According to DFT-PBEsol, CuZr (Pm-3m) has a density of states N(E) averaged over approximately E_F ± 0.2 eV of 1.360 states/eV per atom, a Fermi velocity averaged over the Fermi surface of 2.983 10⁵ m/s and an energy difference ΔE with respect to the Cm phase of 31.83 meV atom⁻¹.
According to PET-MAD-S 1.6 (machine-learned potential), SnGeO4 (P2_1/c) (ε_biax = +1% in the (001) plane) has a volume of 10.8 Å³ per atom.
At the HSE06@PBE level, SnSSe (I2_12_12_1) shows a calculated direct band gap of 2.416 eV.
According to DFT-PBE, Sc2InGaO6 (P-3m1) (under uniaxial strain of +1.5% in the [0001] direction) has an average lateral strain of -0.250 %.
According to PET-OMat-S (machine-learned potential), TiVO4 (P-42_1m) has a volume of 10.5 Å³ per atom.
At the DFT-r2SCAN level, MoSb2 (Pnnm) (in the CrSb2 lattice) shows a density of states N(E) averaged over approximately E_F ± 0.2 eV of 0.693 states/eV per atom.
According to DFT-PBEsol, B2 TaRu (Pm-3m) (remark: doubtful: the cell is unstable against strain in DFT) has an elastic stiffness coefficient c11 of 140.7 GPa, an elastic stiffness coefficient c12 of 341.3 GPa and an elastic stiffness coefficient c44 of 90.14 GPa.
According to DFT-PBE, Mg2CdZnO4 (R3m) (external pressure of 3 GPa) has a volume of 10.5 Å³ per atom.
According to SCAN, CoZnO2 (R-3m) (starting from the C2/m structure) (remark: doubtful: it includes the strain energy of another functional's geometry) has an energy difference ΔE with respect to the P3m1 phase of 75.76 meV atom⁻¹.
According to GFN1-xTB (tight binding), SiGe (P6_3/mmc) has a density of states N(E) averaged over approximately E_F ± 0.2 eV of 0.458 states/eV per atom, a Fermi velocity averaged over the Fermi surface of 6.481 10⁵ m/s, a Hill-averaged shear modulus G_H of 36.61 GPa, a modulus of elasticity (Hill average) of 98.34 GPa and an energy difference ΔE with respect to the I-4m2 phase of 386.5 meV atom⁻¹.
When CoPt (P4/mmm) is measured, the volume is 13.34 Å³/atom (diffraction). At the MACE-MPA-0 (machine-learned potential) level, CoPt (Imm2) shows a volume of 13.6 Å³ per atom.
At the HSE06@PBE level, Al2PAs (P3m1) (external pressure of 2 GPa) shows a calculated direct band gap of 2.622 eV.
When unstrained BaZrO3 (Pm-3m) is measured, the band gap is 4.97 eV (powder, 295 K, diffuse reflectance). According to AM05, cubic barium zirconate (Pm-3m) (ε_biax = +2% in the (110) plane) has a calculated energy band gap of 2.92 eV.
According to DFT-PBE, Mg3Cu3As4 (P-43m) (+3% biaxial strain in the (001) plane) has a density of states N(E) averaged over approximately E_F ± 0.2 eV of 0.513 states/eV per atom, a total energy per atom referenced to zero strain of 8.078 meV atom⁻¹ and an average in-plane stress (σ_xx + σ_yy)/2 (tensile > 0) of 2.199 GPa.
According to rigid-ion Morse (force field), BaSrZr2O6 (Amm2) (-0.75% uniaxial strain along [010]) (remark: doubtful) has a volume of 14.5 Å³ per atom.
According to DFT-PBEsol, ScGaN2 (Fd-3m) has a ΔH_f of -1.10 eV per atom.
At the DFT-r2SCAN level, a two-dimensional (2D) nanosheet of HfSTe (in the ReSTe lattice) shows a density of states N(E) averaged over approximately E_F ± 0.2 eV of 1.189 states/eV per atom.
In the lab, unstrained ZrSiO4 (I41/amd) shows a volume of 10.99 Å³/atom (diffraction). At the rigid-ion Morse (force field) level, zirconium silicate (F-43m) (ε_biax = -0.5% in the (110) plane) shows a volume of 24.3 Å³ per atom.
According to rSCAN, Nb2W2Mo (C2/m) (-3% biaxial strain in the (001) plane, other dimensions held) has a density of states N(E) averaged over approximately E_F ± 0.2 eV of 0.473 states/eV per atom.
According to MACE-MPA-0+D3(BJ) (machine-learned potential), Al5P2As3 (R3m) has a lowest optical phonon frequency at Γ (imaginary shown as negative) of 55.62 cm⁻¹.
According to DFT-PBEsol, SeCrO6 (P4cc) (external pressure of 2.5 GPa) has a unit-cell parameter a of 4.712 Å, a unit-cell parameter c of 8.555 Å, a density ρ of 3.969 g/cm3, an average nearest-neighbour interatomic distance of 1.688 Å and an average nearest-neighbor distance at the 5-coordinate Se site of 1.751 Å.
Measurements on TiO2 (TiO2(B)) find a band gap of 3.0 eV (n-type). According to HSEsol, TiO2 (P6222) has a calculated energy band gap of 4.93 eV.
According to MACE-MPA-0 (machine-learned potential), Hf2TaC3 (C2/m) has a volume of 12.0 Å³ per atom.
According to PET-OMat-S (machine-learned potential), GaAlSb2 (P3m1) (ε_biax = -4.5% in the (11-20) plane) has a total energy per atom referenced to zero strain of 35.93 meV atom⁻¹ and an average in-plane stress (σ_xx + σ_yy)/2 (tensile > 0) of -4.128 GPa.